PtAsS (P213): calculated and measured properties

Lattice constant a: experiment: 5.929 Å | calculated: r2SCAN 5.989 Å